Computed values

1. AuNi2Zn in I-4m2: PET-OMat-S (machine-learned potential) E_f -0.10 eV per atom
2. Al2Ga3N3O3 in Pmm2: hybrid DFT (HSE06) (remark: doubtful) direction-averaged hole mass m_h (harmonic mean) 2.269 m_e
3. Ca3SSe2 in P-3m1, at 0.5 GPa: HSE06+BSE n at 589 nm including e–h interaction 2.486
4. CaYIrRh3 in R3m, +2.4% shear strain between [0001] and [1-100]: mBEEF N(E) within ~0.2 eV of E_F 0.779 states/eV per atom, strain-induced change in total energy 1.830 meV/atom, τ 1.364 GPa
5. LiIn2AsTe2 in I-4m2: PET-OMAD-S (machine-learned potential) G_VRH 15.43 GPa, Hill-averaged Young's modulus 40.17 GPa, stiffness matrix element C11 64.12 GPa, stiffness matrix element C12 15.13 GPa, stiffness matrix element C13 25.72 GPa, stiffness matrix element C33 44.29 GPa
6. ZrVBr6 in P-31m, at 1.5 GPa: r2SCAN+D3(BJ)-ATM mean atomic volume 27.9 Å³/atom
7. AlPO4 in I-4: HSE06@PBE calculated energy gap 7.56 eV; vs expt.: AlPO4 (phase not stated): optical gap 8.1 eV
8. Cu2HgGeS2Se2 in C2: PET-OMat-S+D3(BJ) (machine-learned potential) E_f -0.28 eV per atom
9. CuAg3Si2Se6 in P1, at 0.5 GPa: PET-MAD-S 1.6 (machine-learned potential) (remark: without LO-TO splitting) ω_max(Γ) 456 cm^-1
10. Mo2NbRu2Cu in P4mm: DFT (r2SCAN) (remark: doubtful) bare c-axis plasma frequency ω_p,c 4.801 eV, ρ_0λ along c 14.65 10⁻¹⁶ Ω m²
11. MgScCu4 in F-43m: DFT (LDA) E_f -0.25 eV per atom
12. Cd2OTe in I-42d, -1.5% biaxial strain in the (001) plane: rMGGAC calculated energy gap 0.61 eV
13. Mg2Pd2Al in Immm, +1% uniaxial strain along [001]: hybrid DFT (HSE06) calculated energy gap 0.00 eV
14. stannite-type copper cadmium tin selenide, -3.6% biaxial strain in the (100) plane: SOGGA (remark: without LO-TO splitting) ω_max(Γ) 234 cm^-1
15. Rb2SnHg2Te4 in C2/m: MS0 (remark: doubtful: the gap is so narrow that the bands may be inverted) direction-averaged hole mass m_h (harmonic mean) 0.756 m_e
16. Rb4HClBr2 in P2/m, -3% uniaxial strain along [001]: hybrid DFT (HSE06) calculated minimum direct band gap 4.719 eV, strain-induced change in total energy 1.646 meV/atom, σ (uniaxial, tension positive) -0.453 GPa
17. Hf2TiSiC4 in P3m1: SCAN+rVV10 E_f -0.28 eV per atom
18. Ru2GaP in P4/mmm: rev-vdW-DF2 frequency of the lowest Γ-point optical mode (negative values denote imaginary frequencies) 107.5 cm^-1
19. calcium metaplumbate (CaPbO3) in C2/m: DFT-PBEsol incompressibility 96 GPa
20. La7GaO12 in P1: DFT-PBEsol mean atomic volume 15.7 Å³/atom
21. NiRh2 in Immm: LDA+SOC N(E) within ~0.2 eV of E_F 1.722 states/eV per atom
22. MgPb3Sn2Se6 in P3m1: DFT (r2SCAN) (remark: doubtful: the gap is so narrow that the bands may be inverted) effective mass of electrons 0.23 m_e
23. HfTaNbC3 in P3m1, -1.2% biaxial strain in the (11-20) plane: DFT-PBEsol N(E) within ~0.2 eV of E_F 0.285 states/eV per atom, directionally averaged bare plasma frequency 5.802 eV, orientationally averaged ρλ figure of merit 10.94 10⁻¹⁶ Ω m², strain-induced change in total energy 6.524 meV/atom, mean biaxial stress (tension positive) -8.006 GPa
24. stannite silver zinc tin sulfide, +0.5% biaxial strain in the (110) plane: DFT (r2SCAN) mean atomic volume 23.0 Å³/atom
25. Tl2CdZnF6 in Fm-3m: DFT-PBEsol incompressibility 75 GPa
26. HfGa2Al in I4/mmm: PET-OMat-S (machine-learned potential) (remark: without LO-TO splitting) ω_max(Γ) 310 cm^-1
27. B2NP in P3m1, +1% biaxial strain in the (10-10) plane: hybrid DFT (HSE06) mean atomic volume 8.8 Å³/atom
28. MgBeAsH in P3m1: MN15-L (remark: doubtful: the gap is so narrow that the bands may be inverted) direction-averaged hole mass m_h (harmonic mean) 1.904 m_e
29. In2AlN3 in P-3m1, at 6 GPa: hybrid DFT (HSE06) calculated energy gap 2.49 eV
30. Y2Cu6B in Fm-3m: optB86b-vdW N(E) within ~0.2 eV of E_F 0.671 states/eV per atom
31. LaAgAlIn in F-43m: hybrid DFT (HSE06) calculated energy gap 0.00 eV
32. CaB2O4 in Cccm: hybrid DFT (HSE06) mean atomic volume 9.7 Å³/atom; vs expt.: CaB2O4 (Pccn): volume 10.35 Å³/atom (diffraction)